{"compound": "barium hafnium oxide (Ba₄Hf₃O₁₀)", "space_group": "I4/mmm", "method": "LAK", "remark": "doubtful", "harmonic mean of the directional hole effective masses [m₀]": 1.487}
{"compound": "alpha-tetrathiafulvalene (C6H4S4)", "space_group": "P21/c", "system": "at 0.5 GPa", "method": "r²SCAN+rVV10", "harmonic mean of the directional hole effective masses [m₀]": 1.901}
{"compound": "Mg₅ZnSe₃Te₃", "space_group": "P3m1", "system": "biaxially strained by +1.5% in the (112̄0) plane, cell otherwise fixed", "method": "DFT (PBEsol)", "harmonic mean of the directional hole effective masses [m₀]": 0.375, "E_strain [meV/atom]": 3.690, "mean in-plane normal stress in the tension-positive convention [GPa]": 1.370}
{"compound": "RbKSrCr₂O₈", "space_group": "R3m", "system": "biaxially strained by +4.5% in the (0001) plane, cell otherwise fixed", "method": "r²SCAN+rVV10", "remark": "doubtful", "harmonic mean of the directional hole effective masses [m₀]": 3.332}
{"compound": "C₂₂H₂₄S₄", "space_group": "P1̄", "method": "SCC-DFTB+LJ (tight binding)", "harmonic mean of the directional hole effective masses [m₀]": 3.179}
{"compound": "BiSeI", "space_group": "P21/m", "system": "-1% biaxial strain in the (100) plane", "method": "rev-vdW-DF2", "remark": "doubtful", "harmonic mean of the directional hole effective masses [m₀]": 0.873}
{"compound": "Tl₂PbF₂I₄", "space_group": "I4/mmm", "method": "mBJ", "remark": "doubtful", "harmonic mean of the directional hole effective masses [m₀]": 1.121}
{"compound": "ordered PbHgSe₀.₅Te₁.₅", "space_group": "Cm", "method": "HLE16", "harmonic mean of the directional hole effective masses [m₀]": 0.901}
{"compound": "Cs4Pb4I3Cl9", "space_group": "Pm", "system": "+1% biaxial strain in the (100) plane", "method": "DFT (r2SCAN)", "harmonic mean of the directional hole effective masses [m₀]": 1.830, "E_strain [meV/atom]": 0.331, "mean in-plane normal stress in the tension-positive convention [GPa]": 0.198}
{"compound": "CuAgSc₂S₃Te", "space_group": "Cm", "method": "DFT (r2SCAN)", "harmonic mean of the directional hole effective masses [m₀]": 0.860}
{"compound": "lithium yttrium scandium telluride (Li₂YScTe₄)", "space_group": "P2/m", "method": "LMBJ", "harmonic mean of the directional hole effective masses [m₀]": 0.361}
{"compound": "Hf2PtS2Se4", "space_group": "Cm", "method": "r²SCAN+D3(BJ)", "remark": "doubtful", "harmonic mean of the directional hole effective masses [m₀]": 0.420}
{"compound": "SO2Cl2", "space_group": "Fdd2", "system": "at 2 GPa", "method": "r²SCAN+D3(BJ)", "remark": "doubtful: it relaxed to a cell whose proportions differ from the given one's by over 8%", "harmonic mean of the directional hole effective masses [m₀]": 3.674}
{"compound": "HgAlInS₂Te₂", "space_group": "C2", "method": "PBEsol+D3(BJ)", "harmonic mean of the directional hole effective masses [m₀]": 0.220}
{"compound": "ScCa2TaO6", "space_group": "Fm-3m", "system": "on the lattice of ScPb2TaO6", "method": "DFT (r2SCAN)", "remark": "doubtful", "harmonic mean of the directional hole effective masses [m₀]": 1.331}
{"compound": "ZnInGaSnN₄", "space_group": "Aem2", "system": "ordered Cm structure with 100% unlike-atom pairs", "method": "DFT (r2SCAN)", "harmonic mean of the directional hole effective masses [m₀]": 0.196, "E − E(Pm ordering) [meV/atom]": -42.43}
{"compound": "Zn3Se2Te", "space_group": "P3m1", "method": "DFT (PBEsol)", "harmonic mean of the directional hole effective masses [m₀]": 0.201}
{"compound": "LiPAsN", "space_group": "I2₁2₁2₁", "method": "DFT (r2SCAN)", "harmonic mean of the directional hole effective masses [m₀]": 0.346}
{"compound": "lanthanum sodium bismuth sulfide (LaNa₂BiS₄)", "space_group": "P1̄", "method": "DFT (PBEsol)", "harmonic mean of the directional hole effective masses [m₀]": 0.933}
{"compound": "lanthanum scandium aluminum oxide (LaScAl₂O₆)", "space_group": "P3̄m1", "method": "DFT (r2SCAN)", "harmonic mean of the directional hole effective masses [m₀]": 1.718, "median optical transition energy [eV]": 9.656}
{"compound": "titanium trisulfide (TiS₃)", "space_group": "P2₁/m", "system": "applied [010]–[001] shear of +1.5%", "method": "r²SCAN+D3(BJ)", "remark": "doubtful", "harmonic mean of the directional hole effective masses [m₀]": 0.699, "lab value": "unstrained TiS3 (P21/m): hole mass 0.37 m_e (along a, nano-ARPES)"}
{"compound": "Y2ScInN4", "space_group": "Pmmm", "system": "on the lattice of Y2ScGaN4", "method": "DFT (r2SCAN)", "harmonic mean of the directional hole effective masses [m₀]": 0.390}
{"compound": "Pb₂ZrO₂Se₂", "space_group": "I4/mmm", "method": "mBEEF", "harmonic mean of the directional hole effective masses [m₀]": 0.262}
{"compound": "hexagonal La2O3", "space_group": "P-3m1", "system": "+2% uniaxial strain along [11-20]", "method": "WC", "remark": "doubtful", "harmonic mean of the directional hole effective masses [m₀]": 1.483}